Simulation summary

Within DFT (PBEsol), delafossite ScCuO<sub>2</sub> (space group R-3m) is found to have a cell parameter a of 3.207 Å, a unit-cell parameter c of 16.98 Å, a crystallographic density D<sub>x</sub> of 4.627 g/cm³, an average nearest-neighbor distance of 1.890 Å, a shortest Cu–X distance (X in the first shell) of 1.817 Å and a maximum first-shell bond length around copper of 1.817 Å. Experiment gives ScCuO2 (R-3m) a = 3.22, c = 17.1 Å (3-layer polytype, powder). Mg<sub>2</sub>CdZn<sub>3</sub>O<sub>6</sub> (space group P3m1) was studied in DFT (PBE), where its cell parameter a equals 3.094 Å, its unit-cell parameter c equals 15.26 Å, its crystallographic density D<sub>x</sub> equals 5.946 g/cm³, its average nearest-neighbor distance equals 2.169 Å, its shortest Cd–X distance (X in the first shell) equals 2.353 Å and its maximum first-shell bond length around cadmium equals 2.358 Å. Within DFT (PBEsol), SrCa<sub>6</sub>Cd (space group P4/mmm) (+1.6% equibiaxial strain in (001)) is found to have a cell parameter a of 5.705 Å, a unit-cell parameter c of 9.296 Å, a crystallographic density D<sub>x</sub> of 2.417 g/cm³, an average nearest-neighbor distance of 3.579 Å, a shortest Cd–X distance (X in the first shell) of 3.468 Å and a maximum first-shell bond length around cadmium of 3.468 Å. Within DFT (PBE), MgSb<sub>2</sub>O<sub>6</sub> (space group P4<sub>2</sub>/mnm) (+1.5% equibiaxial strain in (001)) is found to have a cell parameter a of 4.798 Å, a unit-cell parameter c of 9.304 Å, a crystallographic density D<sub>x</sub> of 5.640 g/cm³, an average nearest-neighbor distance of 2.019 Å, a shortest Sb–X distance (X in the first shell) of 2.006 Å and a maximum first-shell bond length around antimony of 2.050 Å. Experiment gives unstrained MgSb2O6 (byströmite, P42/mnm) a density of 5.99 g/cm³ (calculated from X-ray cell). Experiment gives unstrained MgSb2O6 (trirutile, P42/mnm) a = 4.63, c = 9.21 Å.